{"compound": "HgSnSe", "space_group": "P3m1", "method": "HISS", "calculated lowest direct band-gap energy E_dir [eV]": 1.050, "modulus of rigidity (Hill average) [GPa]": 7.49, "isotropic Young's modulus in the Voigt–Reuss–Hill (VRH) scheme [GPa]": 20.18, "elastic stiffness coefficient c11 [GPa]": 51.65, "elastic stiffness coefficient c12 [GPa]": 25.89, "elastic stiffness coefficient c13 [GPa]": 15.36}
{"compound": "Hg3Be3Se4Te2", "space_group": "P3m1", "method": "HSE", "calculated lowest direct band-gap energy E_dir [eV]": 0.375, "harmonic mean of the directional hole effective masses [mₑ]": 0.249}
{"compound": "In2GaP2Sb", "space_group": "I-4m2", "method": "HSE", "calculated lowest direct band-gap energy E_dir [eV]": 0.777}
{"compound": "Ag₂Hg₂Sc₂TeS₅", "space_group": "P1, no. 1", "method": "HISS", "calculated lowest direct band-gap energy E_dir [eV]": 1.960}
{"compound": "MgH₄O₂I₂", "space_group": "C2/m, no. 12", "method": "GGA-PBEsol", "calculated lowest direct band-gap energy E_dir [eV]": 3.936}
{"compound": "BaPtSeO6", "space_group": "P312", "system": "on the lattice of BaPtTeO6", "method": "evGW@r²SCAN", "calculated lowest direct band-gap energy E_dir [eV]": 4.228}
{"compound": "AuAgCl6", "space_group": "R-3", "method": "WC", "remark": "doubtful: the gap is so narrow that the bands may be crossed or inverted", "calculated lowest direct band-gap energy E_dir [eV]": 0.114}
{"compound": "Li₂O", "space_group": "Pnma, no. 62", "system": "uniaxial strain ε = +1.6% along [100]", "method": "WC", "calculated lowest direct band-gap energy E_dir [eV]": 5.723}
{"compound": "SrMgS2O8", "space_group": "R-3", "system": "on the lattice of BaMgS2O8", "method": "PBE0+SOC", "calculated lowest direct band-gap energy E_dir [eV]": 8.473}
{"compound": "NaInZrSe₃", "space_group": "P2₁/m, no. 11", "system": "keeping the AgInZrSe₃ lattice", "method": "optB88-vdW", "calculated lowest direct band-gap energy E_dir [eV]": 0.631}
{"compound": "Al2PBi", "space_group": "I-42d", "method": "HSE", "calculated lowest direct band-gap energy E_dir [eV]": 1.473}
{"compound": "FrRb₂TaO₄", "space_group": "I4̄2m, no. 121", "method": "DD-PBE0", "calculated lowest direct band-gap energy E_dir [eV]": 6.590}
{"compound": "Ag2B2SeTe3", "space_group": "C2", "system": "+3% biaxial strain in the (001) plane", "method": "MVS", "calculated lowest direct band-gap energy E_dir [eV]": 1.674}
{"compound": "Pb₂CdSnTe₄", "space_group": "R3̄m, no. 166", "method": "OFR2", "calculated lowest direct band-gap energy E_dir [eV]": 0.719}
{"compound": "PbCdSn₂Se₄", "space_group": "C2/m, no. 12", "system": "-1.5% (010) biaxial strain", "method": "DSH+SOC", "calculated lowest direct band-gap energy E_dir [eV]": 0.631}
{"compound": "Au₂InGaSeTe₃", "space_group": "P1, no. 1", "system": "under 6 GPa pressure", "method": "r²SCAN", "calculated lowest direct band-gap energy E_dir [eV]": 0.733}
{"compound": "Mg₂SeCl₂", "space_group": "P3̄m1, no. 164", "method": "RS-DDH", "calculated lowest direct band-gap energy E_dir [eV]": 4.925}
{"compound": "AlB₂P₂As", "space_group": "I4̄m2, no. 119", "system": "+1% (001) biaxial strain", "method": "HSEsol", "calculated lowest direct band-gap energy E_dir [eV]": 1.384}
{"compound": "α-quartz SiO2", "space_group": "P3221", "method": "HSE", "calculated lowest direct band-gap energy E_dir [eV]": 7.900, "experiment": "SiO2 (P42/mnm): optical gap 8.75 eV (single crystal, 290 K, optical absorption threshold)"}
{"compound": "BiSb₃S₆", "space_group": "Cm, no. 8", "system": "under 1.5 GPa pressure", "method": "HSE06+D3(BJ)", "calculated lowest direct band-gap energy E_dir [eV]": 0.861}
{"compound": "Li2GeSe3", "space_group": "Imm2", "system": "+2% biaxial strain in the (001) plane", "method": "DD-RSH-CAM", "calculated lowest direct band-gap energy E_dir [eV]": 2.187}
{"compound": "ZrSn₂S₄Se₂", "space_group": "Cm, no. 8", "system": "+0.75% (010) biaxial strain", "method": "MN15-L", "calculated lowest direct band-gap energy E_dir [eV]": 1.544}
{"compound": "Zn2GaPN4", "space_group": "I-4", "system": "+2% biaxial strain in the (001) plane", "method": "LDA", "calculated lowest direct band-gap energy E_dir [eV]": 3.094}
{"compound": "TlBiCl₆", "space_group": "P312, no. 149", "method": "mBJ", "calculated lowest direct band-gap energy E_dir [eV]": 3.148}
{"compound": "Rb₂CuAuO₄", "space_group": "Amm2, no. 38", "method": "HSE", "calculated lowest direct band-gap energy E_dir [eV]": 2.873}
{"compound": "Cd₂Hg₂SeS₂Te", "space_group": "Pm, no. 6", "system": "+2% [010] uniaxial strain, lateral dimensions fixed", "method": "r²SCAN", "remark": "doubtful: the gap is so narrow that the bands may be crossed or inverted", "calculated lowest direct band-gap energy E_dir [eV]": 0.136}
{"compound": "LiReO₄", "space_group": "I4̄, no. 82", "method": "DD-r²SCANH", "calculated lowest direct band-gap energy E_dir [eV]": 8.930}
{"compound": "B₄P₂AsSb", "space_group": "Pmm2, no. 25", "method": "HSE06@PBE", "calculated lowest direct band-gap energy E_dir [eV]": 1.420}
{"compound": "NaAuBaTeSe", "space_group": "P2, no. 3", "system": "uniaxial strain ε = -2.4% along [010]", "method": "HSE", "calculated lowest direct band-gap energy E_dir [eV]": 3.072}
{"compound": "chalcopyrite CuGaSe₂", "space_group": "I4̄2d, no. 122", "system": "+1.6% [100] uniaxial strain, lateral dimensions fixed", "method": "HSE", "calculated lowest direct band-gap energy E_dir [eV]": 1.295, "strain energy [meV per atom]": 1.565, "uniaxial normal stress (compression negative) [GPa]": 1.408, "experiment": "unstrained CuGaSe2 (chalcopyrite, I-42d): band gap 1.7 eV"}
{"compound": "Cd3SnSe4", "space_group": "I-42m", "method": "HSE", "calculated lowest direct band-gap energy E_dir [eV]": 2.144}
{"compound": "KMgCuSe₂", "space_group": "P2/c, no. 13", "system": "under 2 GPa pressure", "method": "HLE16", "calculated lowest direct band-gap energy E_dir [eV]": 3.431}